According to DFT (r2SCAN), Zn3MnSe4 in P-43m has a formation energy of -0.86 eV/atom.
At the r2SCAN+rVV10 level, rhombohedral NaCd2InS4 in #166 shows a formation energy of -0.93 eV/atom.
At the DFT (PBE) level, hexagonal TbGa2 in #191 shows a formation energy of -0.66 eV/atom. In experiments on it, the formation enthalpy is -216.9 kJ/mol (high-temperature direct synthesis calorimetry).
At the DFT (r2SCAN) level, tetragonal BaMn4O8 in #87 shows a formation energy of -2.23 eV/atom.
According to DFT (PBE), cubic TmLuPdPt in #216 has a formation energy of -1.10 eV/atom.
At the r2SCAN+rVV10 level, triclinic TiPO3F3 in #2 shows a formation energy of -3.07 eV/atom.
At the DFT (r2SCAN) level, Ta2VCo in Amm2 shows a formation energy of -0.11 eV/atom.
According to optB86b-vdW, SbTeI in Pnma has a formation energy of -0.20 eV/atom. When SbTeI (C2/m) is measured, the formation enthalpy is -55.9 kJ/mol, or -0.193 eV per atom (at 298 K, by electromotive force measurements).
According to DFT (r2SCAN), BaF2 in P63/mmc has a formation energy of -4.09 eV/atom. Experimentally, BaF2 (Fm-3m) has a formation enthalpy of -1209 kJ/mol (298 K, experimental value from the JANAF tables).
According to DFT (r2SCAN), orthorhombic YFe3Co2 in #44 has a formation energy of -0.03 eV/atom.
At the DFT (r2SCAN) level, guyanaite (chromium(III) oxyhydroxide) in #58 shows a formation energy of -1.92 eV/atom. Experiment gives Cr2O3(H2O) (phase not stated) a formation enthalpy of -360 kcal/mol, or -1.95 eV/atom (298 K).
According to DFT (r2SCAN), Na2Be2AsP in P4mm has a formation energy of -0.53 eV/atom.
According to DFT (r2SCAN), tetragonal LiFe2Ga in #139 has a formation energy of -0.01 eV/atom.
At the hybrid DFT (HSE06) level, CsNaTe in P4/nmm shows a formation energy of -1.15 eV/atom.
At the r2SCAN+U level, PbMnF6 in R-3 shows a formation energy of -2.46 eV/atom.
According to r2SCAN+rVV10, Sr2Fe2O5 in I4/mmm has a formation energy of -2.32 eV/atom. Experimentally, Sr2Fe2O5 (Ima2) has a formation enthalpy of -509.6 kcal/mol, or -2.455 eV/atom (298 K).